hexagonal Y₄C₂SbP (P6̄m2, no. 187) / r2SCAN+rVV10 / cell volume per atom 20.8 Å3/atom
Ag5BrI4 (I4/mmm), +2% biaxial strain in the (110) plane / AM05 / cell volume per atom 27.7 Å3/atom
orthorhombic InSe (Pnnm, no. 58) / r2SCAN / cell volume per atom 27.7 Å3/atom
cubic SnGe (F4̄3m, no. 216), -2.25% biaxial strain in the (110) plane / mBEEF / cell volume per atom 27.8 Å3/atom
tetragonal ScPt₂Zn (P4/mmm, no. 123) / PBEsol / cell volume per atom 15.6 Å3/atom
monoclinic In₅P₃As₂ (C2, no. 5) / PBEsol / cell volume per atom 26.5 Å3/atom
Mg2Si (Fm-3m), -1% uniaxial strain along [111] / PET-OMat-S (machine-learned potential) / cell volume per atom 21.4 Å3/atom [measured: unstrained Mg2Si (Fm-3m): volume = 21.34 Å³/atom (diffraction)]
trigonal Cd₆Se₃Te₂S (P31m, no. 157) / r2SCAN / cell volume per atom 30.2 Å3/atom
Ti6InGa (P-6m2) / HISS / cell volume per atom 16.9 Å3/atom
Cs3RbPd2TeSe3 (P1) / r2SCAN / cell volume per atom 33.6 Å3/atom
hexagonal NaIrTe₂ (P6₃/mmc, no. 194), -1.5% biaxial strain in the (0001) plane / HSE06 / cell volume per atom 25.5 Å3/atom
trigonal Sn₃Ge₈Pb (P3m1, no. 156) / optPBE-vdW / cell volume per atom 28.8 Å3/atom
tetragonal Sr₃STe₂ (I4/mmm, no. 139) / PBEsol / cell volume per atom 33.0 Å3/atom
orthorhombic HgZn₂S₃ (Imm2, no. 44) / Stillinger-Weber (force field) / cell volume per atom 21.4 Å3/atom
YSF (P-6m2) / PBEsol / cell volume per atom 16.4 Å3/atom [measured: YSF (P63/mmc): volume = 19.88 Å³/atom (diffraction)]
rhombohedral Mg₂Sn₃S₅ (R3̄m, no. 166) / PBEsol / cell volume per atom 21.3 Å3/atom
monoclinic Hg₃In₃As₂PSe₃ (Cm, no. 8), +1.5% biaxial strain in the (010) plane / HISS+SOC / cell volume per atom 28.2 Å3/atom
trigonal BaCa₂P₂ (P3̄m1, no. 164) / PET-OMat-S+D3(BJ) (machine-learned potential) / cell volume per atom 30.0 Å3/atom
CuZn2Al (I-4m2) / PET-OMat-S (machine-learned potential) / cell volume per atom 14.2 Å3/atom
orthorhombic GeSiO₄ (Cmmm, no. 65), at 8 GPa / r2SCAN / cell volume per atom 8.3 Å3/atom
tetragonal NiAuSn (I4/mmm, no. 139) / vdW-DF3-opt1 / cell volume per atom 17.2 Å3/atom
hexagonal FeB₂ (P6/mmm, no. 191) / PBEsol / cell volume per atom 7.1 Å3/atom [measured: volume = 8.12 Å³/atom (diffraction)]
Zr2TiC3 (I4/mmm) / PBEsol / cell volume per atom 11.9 Å3/atom
tetragonal Bi₂O₂Se (I4/mmm, no. 139) / LDA / cell volume per atom 18.1 Å3/atom [measured: volume = 18.49 Å³/atom (diffraction)]
rhombohedral Au₂PdSn (R3m, no. 160) / TM / cell volume per atom 19.4 Å3/atom
monoclinic CaMgAg₂ (C2/m, no. 12) / SG4 / cell volume per atom 22.1 Å3/atom
TiAl3-type TaPd₃, -1.5% biaxial strain in the (001) plane / revTPSS / cell volume per atom 14.8 Å3/atom [measured: unstrained TaPd3 (I4/mmm): volume = 15.01 Å³/atom (diffraction)]
CdAuSn (F-43m) / revTPSS / cell volume per atom 23.0 Å3/atom
SnPbGe3Si3 (Pm), -1.6% biaxial strain in the (001) plane / PBEsol / cell volume per atom 24.4 Å3/atom
Na2CaMgAs2 (P-4m2) / BLYP / cell volume per atom 27.6 Å3/atom
rhombohedral Nb₂W₅ (R3̄m, no. 166) / HSE12s / cell volume per atom 16.2 Å3/atom
ZrSi4C5 (I-4) / HSE06 / cell volume per atom 11.3 Å3/atom